## ScSbS2 [#1]
r²SCAN results
reciprocal of the direction-averaged inverse hole effective mass: 0.401 m₀

## NaAg2YCl6 [R-3]
r²SCAN results
static k value: 7.7

## CdAsP [#5]
r²SCAN-L results
remark: doubtful: it includes the strain energy of another functional's geometry
ΔHf: -0.14 eV atom⁻¹

## K2NaLiTe2 [#115]
PET-OMat-S (machine-learned potential) results
modulus of rigidity (Hill average): 10.19 GPa
VRH Young's modulus: 25.70 GPa
second-order elastic constant C11: 33.20 GPa
second-order elastic constant C12: 8.09 GPa
second-order elastic constant C13: 12.59 GPa
second-order elastic constant C33: 28.41 GPa

## Ge8SSe3Te4 [R-3m]
PBEsol results
cell volume per atom: 23.3 Å3/atom

## LaCN2F [#11]
r²SCAN results
static k value: 13.3

## AlSc4Zr [P4/mmm]
r²SCAN results
ρλ along the c-axis: 26.81 10⁻¹⁶ Ω m²

## Rb2NaRhH6 [#164]
PBEsol results
ΔHf: -0.36 eV atom⁻¹

## AuAl3As2Se2 [#115]
r²SCAN results
mass per unit volume: 5.149 g/cm^3
average distance from each atom to its closest neighbor: 2.461 angstrom
lattice parameter a: 4.005 angstrom
c-axis lattice parameter: 11.78 angstrom
mean distance between the gold site and the 4 closest atoms: 2.612 angstrom

## In2PAs [#160], +2% biaxial strain in the (0001) plane
PET-OMat-S (machine-learned potential) results
strain energy Es: 7.613 meV per atom
⟨σ∥⟩ (tension positive): 2.129 GPa

## ZnGeN2 [R-3m], on the lattice of ZnSiN2
GLLB-SC results
calculated energy gap: 2.60 eV
observed: unstrained ZnGeN2 (Pna21): band gap 3.42 eV (powder)

## Ti3MoCuNi [#139], -1% biaxial strain in the (110) plane
r²SCAN results
lowest ω_opt(Γ) (< 0 if imaginary): -54.89 cm^-1

## Hf2S (dihafnium sulfide) [#194], -0.75% biaxial strain in the (0001) plane
rSCAN results
cell volume per atom: 19.1 Å3/atom

## La2Rh6BC [#225]
PBEsol results
density of states N(E) averaged over approximately EF ± 0.2 eV: 0.524 states/eV per atom
modulus of rigidity (Hill average): 66.55 GPa
VRH Young's modulus: 179.2 GPa
second-order elastic constant C11: 313.1 GPa
second-order elastic constant C12: 134.2 GPa
second-order elastic constant C44: 54.53 GPa

## Hg3Zn4Te7 [#119]
r²SCAN results
electron effective mass: 0.05 m₀

## L12 Au3Ni
LDA results
remark: doubtful
density of states N(E) averaged over approximately EF ± 0.2 eV: 0.720 states/eV per atom
average band velocity magnitude at EF: 4.539 10⁵ m/s

## Ag2CdSiSe4 [I-42m], +0.5% uniaxial strain along [001]
B3LYP+SOC results
cell volume per atom: 27.4 Å3/atom

## Ge3O4 [#14], +1.5% uniaxial strain along [001]
DD-RSH-CAM results
calculated energy gap: 3.73 eV

## KIF6 (potassium hexafluoroiodate(V)) [#148]
r²SCAN+D3(BJ)-ATM results
cell volume per atom: 15.3 Å3/atom

## MnFe2CuN [#123]
r²SCAN results
lowest ω_opt(Γ) (< 0 if imaginary): 144.1 cm^-1

## Sr2ZrAlO6 [#225]
SCAN results
ΔHf: -3.30 eV atom⁻¹

## PtNi7 [Fm-3m]
HSE06 results
density of states N(E) averaged over approximately EF ± 0.2 eV: 0.257 states/eV per atom
spin polarization near EF: -39.58 %
largest on-site spin moment: 1.134 Bohr magnetons

## ZrNbRuC [#187]
r²SCAN-L results
ΔHf: -0.47 eV atom⁻¹

## Sr4NiPtCu2P4 [#44], +1% biaxial strain in the (001) plane
PBEsol results
strain energy Es: 1.779 meV per atom
⟨σ∥⟩ (tension positive): 1.504 GPa